{"compound": "MgNi2H4", "space_group": "Cmcm", "method": "GGA-PBEsol", "heat of formation [eV atom⁻¹]": -0.18}
{"compound": "Sn2WS2", "space_group": "P-6m2", "method": "vdW-DF-cx", "heat of formation [eV atom⁻¹]": -0.46}
{"compound": "Sr2CaPbSe4", "space_group": "P4/mmm", "method": "r2SCAN+rVV10", "heat of formation [eV atom⁻¹]": -1.93}
{"compound": "Fe3Te", "space_group": "P4/nmm", "method": "r²SCAN", "heat of formation [eV atom⁻¹]": 0.01}
{"compound": "GeS2F12", "space_group": "Pnnm", "method": "optB86b-vdW", "heat of formation [eV atom⁻¹]": -2.00}
{"compound": "CdZn2Sb3", "space_group": "P2_1/c", "method": "r²SCAN", "heat of formation [eV atom⁻¹]": -0.07}
{"compound": "InGaAl5Sb5As2", "space_group": "P1", "method": "r²SCAN", "heat of formation [eV atom⁻¹]": -0.33}
{"compound": "Ba2TaNbO6", "space_group": "Fm-3m", "method": "r²SCAN", "heat of formation [eV atom⁻¹]": -3.14}
{"compound": "Cu24MgAl7S32", "space_group": "Cmm2", "method": "r²SCAN", "heat of formation [eV atom⁻¹]": -0.63}
{"compound": "In2S3", "space_group": "P3112", "method": "r²SCAN", "heat of formation [eV atom⁻¹]": -0.73, "lab value": "In2S3 (I41/amd): formation enthalpy = -356 kJ/mol, or -0.738 eV/atom"}
{"compound": "scandium carbodiimide", "space_group": "R-3c", "method": "r²SCAN", "heat of formation [eV atom⁻¹]": -0.87}
{"compound": "ZrPdSb", "space_group": "Pnma", "method": "r²SCAN", "heat of formation [eV atom⁻¹]": -0.80}
{"compound": "orthorhombic tungsten dioxide", "space_group": "Pnma", "method": "r2SCAN+U", "heat of formation [eV atom⁻¹]": -1.92, "lab value": "WO2 (P21/c): formation enthalpy = -137 kcal/mol"}
{"compound": "CsAg3Hg2SnAs4Te2Se10", "space_group": "P1", "method": "r2SCAN+rVV10", "heat of formation [eV atom⁻¹]": -0.27}
{"compound": "KDyTe2", "space_group": "R-3m", "method": "r2SCAN+rVV10", "heat of formation [eV atom⁻¹]": -1.66}
{"compound": "Ir4Si5", "space_group": "P2_1/m", "method": "r²SCAN", "heat of formation [eV atom⁻¹]": -0.72}
{"compound": "Nb2Mo2O11", "space_group": "Cmm2", "method": "r2SCAN+U", "heat of formation [eV atom⁻¹]": -2.33}
{"compound": "NdDyBiO4Cl", "space_group": "P4mm", "method": "HSE06", "heat of formation [eV atom⁻¹]": -2.72}
{"compound": "U2V2C3", "space_group": "C2/m", "method": "r²SCAN", "heat of formation [eV atom⁻¹]": -0.44}
{"compound": "Na3LiMg4Al2(PO4)6", "space_group": "Cc", "method": "r²SCAN", "heat of formation [eV atom⁻¹]": -2.72}
{"compound": "SrMo4O8", "space_group": "P-1", "method": "r²SCAN", "heat of formation [eV atom⁻¹]": -2.24}
{"compound": "LaYO2Te", "space_group": "I4mm", "method": "r²SCAN", "heat of formation [eV atom⁻¹]": -3.26}
{"compound": "ScHf3Zr2CuTe2", "space_group": "Pnma", "method": "r2SCAN+rVV10", "heat of formation [eV atom⁻¹]": -0.47}
{"compound": "SrSi(BO3)2", "space_group": "R-3", "method": "r²SCAN", "heat of formation [eV atom⁻¹]": -2.89}
{"compound": "cubic hafnium pyrovanadate", "space_group": "Pa-3", "method": "r2SCAN+U+rVV10", "heat of formation [eV atom⁻¹]": -2.76}
{"compound": "barium metasilicate", "space_group": "P6_3/mmc", "method": "r²SCAN", "heat of formation [eV atom⁻¹]": -3.05, "lab value": "BaSiO3 (P212121): formation enthalpy = -1628 kJ/mol, or -3.375 eV/atom (298 K, calorimetry)"}
{"compound": "Li2Ca2Cu3Zn12", "space_group": "R-3m", "method": "r²SCAN", "heat of formation [eV atom⁻¹]": -0.25}
{"compound": "C2ON2", "space_group": "Pbcn", "method": "r²SCAN", "heat of formation [eV atom⁻¹]": 0.03}
{"compound": "KZnAs", "space_group": "P6_3/mmc", "method": "HSE06", "heat of formation [eV atom⁻¹]": -0.55}
{"compound": "HfTa2Nb", "space_group": "F-43m", "method": "r²SCAN", "heat of formation [eV atom⁻¹]": 0.10}
{"compound": "NaSiB3", "space_group": "R-3m", "method": "r2SCAN+rVV10", "heat of formation [eV atom⁻¹]": -0.15}
{"compound": "MoTeO6", "space_group": "R-3", "method": "r²SCAN", "heat of formation [eV atom⁻¹]": -1.45}